DFT results

| crystal | symmetry | system | experiment | theory | remark | highest-frequency Γ mode without LO–TO splitting [cm⁻¹] |
|---|---|---|---|---|---|---|
| YGaF6 | Fm-3m | +2% biaxial strain in the (001) plane, other dimensions held | - | DFT (PBEsol) | without LO-TO splitting | 601 |
| WPd3 | P63/mmc | - | - | hybrid DFT (HSE06) | without LO-TO splitting | 241 |
| SrTe | P6_3/mmc | at p = 3 GPa | - | hybrid DFT (HSE06) | without LO-TO splitting | 177 |
| BaSrCdBr6 | Imm2 | - | - | DFT (PBEsol) | without LO-TO splitting | 147 |
| Pd4Au | C2/m | - | - | DFT (PBEsol) | doubtful: it relaxed to a cell whose proportions differ from the given one's by over 8%; without LO-TO splitting | 221 |
| SrRhGa | P4/nmm | +0.75% equibiaxial strain in (001) | - | MACE-MPA-0 (machine-learned potential) | without LO-TO splitting | 206 |
| PtAg3 | Pm-3m | uniaxial ε_[001] = +2%, ε⊥ = 0 | - | EAM (force field) | without LO-TO splitting | 185 |
| BeZn3S4 | P-43m | +1.6% [001] uniaxial strain | - | DFT (LDA) | without LO-TO splitting | 519 |
| K2Na2SnO4 | C2/m | - | - | SevenNet-l3i5+D3(BJ) (machine-learned potential) | without LO-TO splitting | 503 |
| CuHfN2 | I4_1/amd | - | - | DFT (PBEsol) | without LO-TO splitting | 641 |
| Cs2SnClBr5 | I4mm | - | - | hybrid DFT (HSE06) | without LO-TO splitting | 277 |
| full-Heusler Co2MnGa | - | -0.8% [110] uniaxial strain | Co2MnGa (Fm-3m): highest zone-centre phonon = 260 cm⁻¹ (film, room-temperature infrared reflectance and transmittance) | DFT (r2SCAN) | without LO-TO splitting | 282 |
| CdHgZn3S5 | R3m | - | - | DFT (r2SCAN) | without LO-TO splitting | 341 |
| CsRbZnSe | F-43m | - | - | PBEsol+D3(BJ) | without LO-TO splitting | 107 |
| Sc3TiIn4 | I4/mmm | - | - | SevenNet-l3i5 (machine-learned potential) | without LO-TO splitting | 213 |
| Lu2PdAg | P4/mmm | - | - | BEEF-vdW | without LO-TO splitting | 116 |